Mo2PtSe2Te4 in P-6m2, No. 187; r2SCAN+rVV10; average volume per atom 25.4 Å³/atom
HgAu2SiS3Se in Cm, No. 8; TM; average volume per atom 22.5 Å³/atom
sodium cobalt selenide (Na2CoSe2) in Ibam, No. 72, parallel spins; r2SCAN meta-GGA (remark: doubtful: the cell isn't fully relaxed); average volume per atom 22.1 Å³/atom
LuBiC3N6 in R3, +2% biaxial strain in the (0001) plane; r2SCAN meta-GGA; average volume per atom 16.7 Å³/atom
copper strontium tin selenide (Cu2SrSnSe4) in I-42m, No. 121, 4 GPa; TPSSh; average volume per atom 22.8 Å³/atom
Li2SiS3 in Cmc2_1, No. 36; BEEF-vdW; average volume per atom 19.7 Å³/atom
antifluorite dilithium sulfide; optB88-vdW; average volume per atom 15.5 Å³/atom; vs experimental value: volume 15.62 Å³/atom (diffraction)
samarium iridium boride (SmIr3B) in Pm-3m, No. 221; r2SCAN meta-GGA; average volume per atom 15.2 Å³/atom
yttrium indium aluminum nitride (YIn5AlN7) in R3m, No. 160, -1% equibiaxial strain in (0001); GGA-PBEsol; average volume per atom 12.0 Å³/atom
zinc monosulfide (ZnS) in P3m1, No. 156; Stillinger-Weber (force field); average volume per atom 19.7 Å³/atom; vs experimental value: ZnS (4-layer polytype, P63mc): volume 19.81 Å³/atom (diffraction)
sodium molybdenum fluoride (Na2MoF6) in P-31m, No. 162, +0.75% equibiaxial strain in (10-10); GGA-PBEsol; average volume per atom 13.7 Å³/atom
copper(I) dicyanamide (CuC2N3) in Cmcm, No. 63; HSE06+D3; average volume per atom 14.8 Å³/atom
ordered InAs0.5Sb0.5 in F-43m, No. 216; PET-OMat-S (machine-learned potential); average volume per atom 33.1 Å³/atom
palladium chromium sulfide (PdCrS4) in P2/m, No. 10; rev-vdW-DF2; average volume per atom 17.2 Å³/atom
thallium rhodium fluoride (Tl2RhF6) in Fm-3m, No. 225, under uniaxial strain of -2% in the [110] direction; GGA-PBEsol; average volume per atom 16.7 Å³/atom
rock-salt nickelous oxide, -0.8% equibiaxial strain in (001); r2SCAN meta-GGA (remark: not the ground state); average volume per atom 9.1 Å³/atom; vs experimental value: unstrained NiO (Fm-3m): volume 9.12 Å³/atom (diffraction)
D022 Pt3V; optPBE-vdW; average volume per atom 15.2 Å³/atom; vs experimental value: volume 14.58 Å³/atom (diffraction)
NiPtCuAl3 in Pmm2, at 7.5 GPa; GGA-PBEsol; average volume per atom 15.0 Å³/atom
intermetallic Ta7Cr in I4/mmm, No. 139; GGA-PBEsol; average volume per atom 16.9 Å³/atom
C4Cl4S3 in P-1, No. 2, 4.5 GPa; HSE06+D3(BJ); average volume per atom 16.8 Å³/atom; vs experimental value: C4Cl4S3 (P-1) at ambient pressure: volume 21.18 Å³/atom (180 K, diffraction)
LaHI2 in R3m, No. 160; rVV10; average volume per atom 30.4 Å³/atom
C5H7Cl2N5 in Pnma, No. 62; r2SCAN+D3(BJ); average volume per atom 10.6 Å³/atom; vs experimental value: volume 10.73 Å³/atom (150 K, diffraction)
intermetallic Mo4Co3Ir in Pmm2, No. 25, 2 GPa; r2SCAN meta-GGA; average volume per atom 13.2 Å³/atom
intermetallic Hf4TiAl3 in Fmmm, No. 69; r2SCAN meta-GGA; average volume per atom 18.9 Å³/atom